Simulation summary

Tl2NiV3O8 (R-3m) was studied in r²SCAN, where its magnetic moment equals 0.52 μB/atom.
Within rev-vdW-DF2, Cr2Se2ClI (Pmm2) is found to have a magnetic moment of 1.00 μB/atom.
Within HSE, Ti2Fe2RhPtAl2 (P-4m2) (remark: doubtful) is found to have a magnetic moment of 0.12 μB/atom.
Within AK13, Ca2MnSbO6 (C2/m) (remark: not the ground state) is found to have a magnetic moment of 0.40 μB/atom.
MgY2Ni9 (R3m) (biaxially strained by -1.5% in the (10-10) plane) was studied in GGA-PBEsol, where its magnetic moment equals 0.12 μB/atom.
Within r²SCAN, CeAs5 (P21/m) (at 3 gigapascals) is found to have a magnetic moment of 0.12 μB/atom.
RhCo3Ag3Cu (P-4m2) was studied in PBEsol+SOC, where its magnetic moment equals 0.74 μB/atom.
Within r²SCAN, iron monoselenide (FeSe) (P63/mmc) (remark: doubtful: it relaxed to a cell whose proportions differ from the given one's by over 8%) is found to have a magnetic moment of 1.99 μB/atom.
GdCo2Ge2 (I4/mmm) (on the lattice of NpCo2Ge2) was studied in PBEsol+U, where its magnetic moment equals 1.44 μB/atom.
CrRhNi2 (F222) was studied in WC, where its magnetic moment equals 0.00 μB/atom.
Within HSE, manganese(II) diarsenate (Mn2As2O7) (C2/m) (spin-polarized, FM) is found to have a magnetic moment of 0.91 μB/atom.
C4H12Br4FeP (F-43m) (at 0.5 GPa) was studied in rVV10, where its magnetic moment equals 0.23 μB/atom.
CeRhNiSnSb (P4/nmm) was studied in GGA-PBEsol, where its magnetic moment equals 0.07 μB/atom.
RuNi2Pt2Pd (P4/mmm) (biaxially strained by -1% in the (001) plane) was studied in GGA-PBEsol, where its magnetic moment equals 0.23 μB/atom.
Within GGA-PBEsol, VPd5As (P4/mmm) is found to have a magnetic moment of 0.26 μB/atom.
CoNiAg2 (P-6m2) was studied in r²SCAN, where its magnetic moment equals 0.57 μB/atom.
Within GGA-PBEsol, PuNTe (P4/nmm) (+1% biaxial strain in the (001) plane) is found to have a magnetic moment of 1.16 μB/atom.
W2VSe4Te2 (P3m1) (-1% biaxial strain in the (0001) plane) was studied in r2SCAN+D3(BJ), where its magnetic moment equals 0.11 μB/atom.
Within HSE, CaSb2RuO6 (R3) (uniaxial [0001] strain of -3%) is found to have a magnetic moment of 0.20 μB/atom.
Fe7Pt (Pmmm) was studied in vdW-DF-C09, where its magnetic moment equals 2.22 μB/atom.
HfZrTi4Mo2C6 (Pm) was studied in HSE, where its magnetic moment equals 0.25 μB/atom.
Within mBJ, RbCrSe2O8 (P-3) (in the unit cell of RbCrS2O8) is found to have a magnetic moment of 0.25 μB/atom.
Ce2CuRuSi2 (P-4m2) was studied in GGA-PBEsol, where its magnetic moment equals 0.20 μB/atom.
TiTaMn4 (F-43m) was studied in LAK (remark: doubtful), where its magnetic moment equals 0.91 μB/atom.
Within GGA-PBEsol, K2VFCl4 (P4/mmm) is found to have a magnetic moment of 0.25 μB/atom.
LaCo2As2 (I4/mmm) was studied in r²SCAN, where its magnetic moment equals 0.39 μB/atom. Measurements on it find a saturation moment per atom of 0.2 μB (single crystal, 2 K, magnetization against field).
TiMnCo6 (P4/mmm) (biaxially strained by +1.5% in the (001) plane) was studied in DFT-LDA, where its magnetic moment equals 0.01 μB/atom.
CaPuO4 (R-3m) was studied in r²SCAN, where its magnetic moment equals 0.33 μB/atom.
Co4NiPt4Cu (Cm) (at 1.5 GPa) was studied in r²SCAN, where its magnetic moment equals 1.00 μB/atom.
RuCo4 (I4/m) was studied in DFT-LDA, where its magnetic moment equals 0.70 μB/atom.
Within GGA-PBEsol, Co3PtNi2 (I41/amd) (+1.2% biaxial strain in the (001) plane) is found to have a magnetic moment of 1.14 μB/atom.
Within GGA-PBEsol, Ba3SrFe2Se9 (P3m1) (at 6 GPa) (remark: not the ground state) is found to have a magnetic moment of 0.07 μB/atom.